Within r2SCAN, CuZr4S8 (F-43m) is found to have an absolute reflectance anisotropy between polarizations at 633 nm of 0 points, an average interband ε$_{2}$ from 800 to 2500 nm of 1.14, an average 700–1350 nm optical absorption per particle volume for a small spherical nanoparticle in water of 2.1 μm² per μm³ and an average 400–700 nm optical absorption per particle volume for a small spherical nanoparticle in water of 13.1 μm² per μm³.

Within r2SCAN, Cu2ZnSnTe2Se2 (C2) is found to have a ΔH$_{f}$ of -0.4 eV/atom.

MnPdO$_{4}$ (manganese palladium oxide) (P2$_{1}$/c, monoclinic) was studied in HSE06, where its computed lowest direct bandgap equals 1.52 eV and its computed band-gap energy (incl. SOC) equals 1.52 eV.

Nd2O2(CO3) (Cmcm) was studied in r2SCAN, where its shear modulus equals 51 GPa and its elastic modulus equals 135 GPa.

Within r²SCAN+rVV10, a (1 1 2) slab of SrIrIn$_{2}$ intermetallic (Cmcm, orthorhombic) is found to have a work function φ of 3.6 eV.

Within r2SCAN, CaCe$_{2}$N$_{3}$ (calcium cerium nitride) (P6$_{3}$/mmc, hexagonal) is found to have a shear modulus of 63 GPa and an elastic modulus of 161 GPa.

Within r2SCAN, monoclinic dysprosium sesquioxide (C2/m, monoclinic) is found to have a shear modulus of 71 GPa and an elastic modulus of 186 GPa. When Dy2O3 (Ia-3) is measured, the shear modulus is 65 GPa (ceramic, 298 K, extrapolated to zero porosity) and the Young's modulus is 169.1 GPa (polycrystal, sonic resonance).

PmMgIn$_{2}$ intermetallic (P4/mmm, tetragonal) was studied in r²SCAN+rVV10, where its bulk modulus B equals 59 GPa.

Pb4Se3S (P4/mmm) was studied in HSE06, where its computed lowest direct bandgap equals 0.68 eV.

BaInO$_{3}$ (barium indium oxide) (Pm$\bar{3}$m, cubic) was studied in r2SCAN, where its ρ equals 6.58 g/cm^3, its E$_{compound}$ − E$_{competing}$ phases equals 140 meV per atom, its crystal binding energy relative to isolated atoms equals 4.60 eV/atom and its D(E$_{F}$) equals 0.61 per eV per atom.

W$_{3}$Si$_{4}$ (tungsten silicide) (I4/mmm, tetragonal) was studied in the Boltzmann equation for a metal (r²SCAN, scaled by Ziman's formula, with PBEsol's spin-orbit correction), where its phonon-limited resistivity at 77 K from the Ziman formula (r2SCAN, including any spin-orbit correction) equals 2.58 micro-ohm cm.

Heusler InFeCo$_{2}$ was studied in Meep, on r²SCAN, where its 248 nm extinction ratio as a wire-grid polarizer equals 25.8 dB and its pass-axis transmittance of the wire grid at 248 nm equals 44 %.